DFT results

According to optB86b-vdW, the point defect Fe_Si in chalcopyrite magnesium silicon diphosphide (space group I-42d) (1 in 10) has a computed largest Eg near the Fermi energy of 0.396 eV and a computed energy of the lowest unoccupied state relative to the highest occupied state of 0.396 eV. Experimentally, undoped MgSiP2 (chalcopyrite, I-42d) has a band gap of 2.34 eV (UV-vis-NIR transmittance).